DFT results

Formula & Space group & experiment & Functional & Bulk elastic modulus [GPa] \\
\hline
orthorhombic ordered Hf0.5Ti0.5Si2 & No. 22 & - & PET-MAD-S 1.6 (machine-learned potential) & 133 \\
trigonal Cs3As2I9 & No. 164 & - & PET-OMat-S (machine-learned potential) & 6 \\
rhombohedral ordered ZnSe0.8Te0.2 & No. 160 & - & PET-OMat-S (machine-learned potential) & 52 \\
trigonal Ca2Ni5Zn5 & No. 164 & - & MACE-MPA-0 (machine-learned potential) & 84 \\
WMoN2 & P3m1 & - & MACE-MPA-0 (machine-learned potential) & 203 \\
monoclinic yttrium niobate & No. 13 & - & MACE-MPA-0+D3(BJ) (machine-learned potential) & 151 \\
monoclinic SnSi3GeC3 & No. 8 & - & PET-MAD-S 1.6 (machine-learned potential) & 141 \\
trigonal In3GaSe2S2 & No. 156 & - & PET-OMat-S+D3(BJ) (machine-learned potential) & 30 \\
orthorhombic InGaAsN & No. 24 & - & PET-OMAD-S (machine-learned potential) & 94 \\
cubic Mg4AgAu3 & No. 229 & - & DFT (LDA) & 98 \\
tetragonal ordered In0.8Al0.2P & No. 82 & - & DFT-PBE & 63 \\
TaNb & Pm-3m & - & optB88-vdW & 182 \\
Hf2Ni2Al & P4/mbm & - & MACE-MPA-0 (machine-learned potential) & 139 \\
rhombohedral AgCu & No. 166 & - & EAM (force field) & 114 \\
zinc-blende AlP & F-43m & bulk modulus = 95 GPa & GFN1-xTB (tight binding) & 62 \\
rhombohedral aluminium fluoride & No. 166 & AlF3 (R-3c): bulk modulus = 53.06 GPa (powder, 295 K, diamond-anvil X-ray diffraction) & WC & 126 \\
BiSbSeTe2 & R3m & - & PET-OMAD-S+D3(BJ) (machine-learned potential) & 49 \\
rhombohedral Sr2PbAl3Ge3H3 & No. 146 & - & PET-MAD-S 1.6 (machine-learned potential) & 46 \\
Hf2Sn3S7Se3 & P3m1 & - & PET-OMAD-S+D3(BJ) (machine-learned potential) & 45 \\
hexagonal ordered Hf0.5Zr0.5N & No. 187 & - & DFT-PBEsol & 274 \\
cubic Ag3Pb & No. 225 & - & EAM (force field) & 90 \\
Sc4AlInN6 & C2/m & - & SevenNet-0 (machine-learned potential) & 210 \\
hexagonal ordered Be5Hf0.5Zr0.5 & No. 191 & - & DFT-PBE & 129 \\
tetragonal HfTi2N3 & No. 139 & - & PET-OMAD-S (machine-learned potential) & 249 \\